Simulation summary

LiCd3 [No. 221] by MACE-MPA-0 (machine-learned potential) -> average volume per atom 20.6 Å3/atom
Pt3Au2Cu, slab model of the (100) surface, film thickness ~9 Å, plane indexed on the ordered lattice, In replacing the outermost Au atoms by PBE (remark: doubtful) -> DOS within ~0.2 eV of EF 0.569 states/eV per atom
rutile-type CoF2 by PBEsol -> highest spin magnetic moment among all atomic sites 2.627 μ_B [observed: ordered moment 2.57 μB (for Co, at a low temperature)]
PtGe2 [No. 58], (001) slab, 4.4 Å thick film by LDA (remark: doubtful) -> DOS within ~0.2 eV of EF 0.442 states/eV per atom
gamma-CuBr [F-43m], (110) surface, 3.9 Å film by PBEsol -> theoretical smallest direct gap 1.439 eV [observed: bulk CuBr (F-43m): band gap 3.08 eV (direct)]
Ga3Al2Sb5, slab model of the (11-20) surface, approximately 9 Å thick, {110} in cubic notation, with phosphorus replacing the outermost antimony by HSE06@PBE -> theoretical energy band gap 0.96 eV
Li5TaO5 [No. 12], Ta_Li^× defect (site 2 of 3), 33-atom supercell, referenced to the pure elements by MACE-MPA-0 (machine-learned potential) -> energy of formation 4.27 eV
MnP-type PdGe, (010) slab, 3.6 Å thick film by PBE (remark: doubtful: it includes the strain energy of another functional's geometry) -> surface formation energy 0.84 J/m²
Ti2N2ClBr [No. 25] by r2SCAN+rVV10 -> average volume per atom 17.4 Å3/atom
Sb2Te3 [No. 62], 2D sheet, 2L by PBE+D3(BJ) (remark: doubtful) -> CBM effective mass 0.16 m_e
Sc2TaNbO8 [No. 21] by PBEsol (remark: doubtful) -> CBM effective mass 0.48 m_e
orthorhombic PtSi [No. 62], Ag_Pt defect, 25% Ag-doped by r2SCAN+SOC -> DOS within ~0.4 eV of EF 0.293 states/eV per atom
TiNbCo4 [No. 216], Va_Ti^× defect, 24-atom supercell, referenced to the pure elements by PBE -> energy of formation 2.66 eV
rock-salt ZrN [Fm-3m], (110) surface, 6.4 Å film by PBE -> DOS within ~0.2 eV of EF 0.455 states/eV per atom
HfNI [R-3m] by PBE+D3(BJ) -> lattice parameter a 3.674 Å, c-axis lattice parameter 31.15 Å, calculated density 8.740 g/cc, mean distance to the closest neighbouring atom 2.441 Å, average layer spacing d_avg 10.38 Å [observed: a = 3.689, c = 31.329 Å (single crystal, single-crystal X-ray diffraction)]
B27 TiSi, (100) slab, 6.5 Å thick film by r2SCAN (remark: doubtful: the gap is so narrow that the bands may be crossed or inverted) -> theoretical smallest direct gap 0.136 eV
GdY2N3 [No. 164] by SevenNet-l3i5+D3(BJ) (machine-learned potential) -> c44 104.4 GPa
MnGa, slab model of the (110) surface, approximately 9 Å thick, {100} in cubic notation, with platinum replacing the outermost gallium by PBEsol -> DOS within ~0.2 eV of EF 0.651 states/eV per atom, spin polarization near the Fermi level -20.62 %, highest spin magnetic moment among all atomic sites 3.536 μ_B
Mg4TeSe3 [No. 160], (11-20) slab, 8.7 Å thick film by HSE06 -> theoretical smallest direct gap 3.153 eV
CeLaSb2Te2 [No. 99], La_Ce^× defect, simulation box of 24 atoms by PBEsol -> mean outward relaxation of the nearest neighbours around the defect 0.040 Å, maximum atomic displacement in the host lattice 0.054 Å
C [No. 148] by PET-MAD-S 1.6 (machine-learned potential) -> average volume per atom 5.6 Å3/atom [observed: C (Fd-3m): volume 5.67 Å³/atom (293 K, diffraction)]
open-framework Si (Si24) [No. 63], (001) slab, 6.4 Å thick hydrogen-passivated film by PBE0@PBE -> theoretical smallest direct gap 2.023 eV [observed: bulk Si (Cmcm): smallest direct gap 1.51 eV (single crystal, optical absorption)]
Pb2SO, 2D sheet by SCAN -> CBM depth below vacuum 2.86 eV
BiSbTe3 [Cm] by SevenNet-0+D3(BJ) (machine-learned potential) -> bulk modulus 42 GPa